{"formula": "Ti2InLiO6", "sg": "R3", "case": "aluminum at the indium position, 1 of 4 replaced", "xc": "PBEsol", "theoretical widest gap near the Fermi level [eV]": 3.313, "theoretical gap between filled and empty levels [eV]": 3.313}
{"formula": "MgZn3O4", "sg": "P3m1", "case": "neutral Mg interstitial, under -2% of biaxial strain in the (0001) plane, 32-atom cell", "xc": "HSE06@PBE", "theoretical widest gap near the Fermi level [eV]": 1.833, "theoretical gap between filled and empty levels [eV]": 1.833, "measured": "MgZn3O4 (alloy, P63mc): band gap 3.83 eV (film, optical absorption)"}
{"formula": "BiTeCl (bismuth telluride chloride)", "sg": "P6_3mc", "case": "-1% biaxial strain in the (0001) plane, indexed on the ordered cell", "xc": "HSE06", "theoretical widest gap near the Fermi level [eV]": 1.828, "theoretical gap between filled and empty levels [eV]": 1.828, "measured": "unstrained BiTeCl (polar hexagonal layered, P63mc): band gap 0.7 eV (optical spectroscopy)"}
{"formula": "half-Heusler SnPdZr", "case": "indium at the tin position, 1 of 8 replaced", "xc": "r2SCAN", "theoretical widest gap near the Fermi level [eV]": 0.552, "theoretical gap between filled and empty levels [eV]": 0.000}